At the GGA-PBEsol level, BaRh2Ga [No. 166] shows a volume per atom of 23.1 Å³ per atom. According to PET-MAD-S 1.6 (machine-learned potential), Ca2Cu4Se3S [Cm] has a K0 of 69 GPa. At the HSE level, Ru5Cu3 [P-6m2] (on the lattice of Ru5Pt3) shows a theoretical electronic band gap of 0.00 eV. At the rMS-RPBEl level, rutile RuO2 shows a volume per atom of 10.6 Å³ per atom. In experiments on it, the volume is 10.45 Å³/atom (diffraction).